DFT results

Calculations on Li4AuCl3 in Pm-3m with PBEsol0 yield a calculated band gap of 4.86 eV.
Calculations on Ca<sub>2</sub>MgB<sub>2</sub>O<sub>6</sub> in C2/m, monoclinic with PBEsol+D3(BJ) yield a calculated band gap of 4.35 eV.
With WC, we obtain for NiPtAu<sub>8</sub> in P4/m, tetragonal a calculated band gap of 0.00 eV.
With DFT (r2SCAN), we obtain for In2GaAlSb2AsP in Cm a calculated band gap of 0.66 eV.
Calculations on BaCd<sub>3</sub>Se<sub>4</sub> in P6<sub>3</sub>/mmc, hexagonal with DFT (PBEsol) yield a calculated band gap of 0.52 eV.
With DD-r²SCANH, we obtain for Cu<sub>2</sub>ZnSiS<sub>2</sub>Te<sub>2</sub> in C2, monoclinic (+1.5% biaxial strain in the (001) plane) a calculated band gap of 1.80 eV.
With TPSS, we obtain for CaYTeSe in R3m, rhombohedral a calculated band gap of 0.00 eV.
Calculations on LiCuSc<sub>2</sub>Se<sub>4</sub> in I-42m, tetragonal (+5.4% shear strain between [100] and [001]) with hybrid DFT (HSE06) yield a calculated band gap of 2.61 eV.
With HSEsol, we obtain for SrMgSb in I4/mmm, tetragonal (at 8 GPa) a calculated band gap of 0.00 eV.
With rVV10, we obtain for Pb<sub>2</sub>MnO<sub>2</sub>Cl<sub>2</sub> in I4/mmm, tetragonal a calculated band gap of 0.00 eV.
With SCAN+rVV10, we obtain for LiPbNO in R3m, rhombohedral a calculated band gap of 0.17 eV.
Calculations on Ag<sub>2</sub>TlBiCl<sub>6</sub> in R3, rhombohedral (+1% biaxial strain in the (0001) plane) with hybrid DFT (HSE06) yield a calculated band gap of 4.02 eV.
Calculations on Ga<sub>5</sub>BP<sub>6</sub> in Pmm2, orthorhombic with HISS+SOC yield a calculated band gap of 2.03 eV.
Calculations on Zr<sub>8</sub>In in I4/mmm, tetragonal with TM yield a calculated band gap of 0.00 eV.
Calculations on NaBi2TaO6 in R3 (-3% biaxial strain in the (10-10) plane) with HSEsol yield a calculated band gap of 3.96 eV.
Calculations on CuAu-ordered copper indium sulfide in P-4m2, tetragonal with DFT (LDA) (remark: doubtful: the gap is so narrow that the bands may be crossed or inverted) yield a calculated band gap of 0.02 eV. When CuInS2 (I-42d) is measured, the band gap is 1.5 eV (optical absorption and thermoreflectance).
With M06-2X, we obtain for NaTe in R3m a calculated band gap of 3.25 eV.
Calculations on InGa<sub>2</sub>As<sub>3</sub> in P6<sub>3</sub>mc, hexagonal (on the lattice of InGa2P3) with r²SCAN0 yield a calculated band gap of 2.15 eV.
Calculations on Cs2SnCl2I2 in I4/mmm (+0.8% biaxial strain in the (100) plane) with hybrid DFT (HSE06) yield a calculated band gap of 2.18 eV. Measurements on unstrained Cs2SnCl2I2 (I4/mmm) find an optical gap of 2.62 eV.
With hybrid DFT (HSE06), we obtain for RbCa<sub>2</sub>Cl<sub>5</sub> in Immm, orthorhombic (+2.4% shear strain between [010] and [100]) a calculated band gap of 6.15 eV.
With HSE12s, we obtain for Rh<sub>3</sub>Zn<sub>2</sub>In in P4/mmm, tetragonal a calculated band gap of 0.00 eV.
With DFT (r2SCAN), we obtain for TaFe<sub>2</sub>In in Fm-3m, cubic a calculated band gap of 0.20 eV.
With DFT (PBEsol), we obtain for Si4C3Ge in P-43m (at 6 GPa) a calculated band gap of 0.00 eV.
With DFT (r2SCAN), we obtain for MgLaScIn in F-43m, cubic a calculated band gap of 0.00 eV.